Simulation summary

Cu3Au-type TiPt3 (uniaxial [111] strain of +1%) was studied in optB86b-vdW, where its V/N equals 15 Å^3/atom. Experimentally, unstrained TiPt3 (Pm-3m) has a volume of 14.80 Å³/atom (diffraction).

Within r²SCAN+D3(BJ), CsNO3 (Pmmn) (under biaxial strain of +2% in the (100) plane) is found to have a V/N of 18 Å^3/atom. Experiment gives unstrained CsNO3 (P31) a volume of 18.00 Å³/atom (diffraction).